Computed values

Crystal & Symmetry & Case & lab value & Method & Result \\
\hline
TaCu2TlS4 & Ama2 & - & - & r2SCAN & formation energy from the elements -0.76 eV per atom \\
lithium metaaluminate & Cmc2_1 & no spin & LiAlO2 (P41212): volume = 10.52 Å³/atom (diffraction) & r2SCAN+U & V/N 8.2 Å³ per atom \\